* Ba1 O2 Sn1, sheet: DFT-PBEsol (remark: doubtful) ionization potential 4.16 eV
* Co1 Fe1 O4, sheet: DFT-PBE average DOS within approximately ±0.2 eV of the Fermi level 0.557 states/eV per atom, spin polarization near the Fermi level -92.05 %, maximum site-projected spin moment 1.957 Bohr magnetons
* PbSe (I4/mmm): DFT (LDA) (remark: doubtful: the gap is so narrow that the bands may be crossed or inverted) calculated band-gap energy 0.02 eV; vs experiment: PbSe (Fm-3m): band gap 0.26 eV (295 K, optical absorption edge)
* B2 ScRu: DFT (r2SCAN) bulk modulus K 152 GPa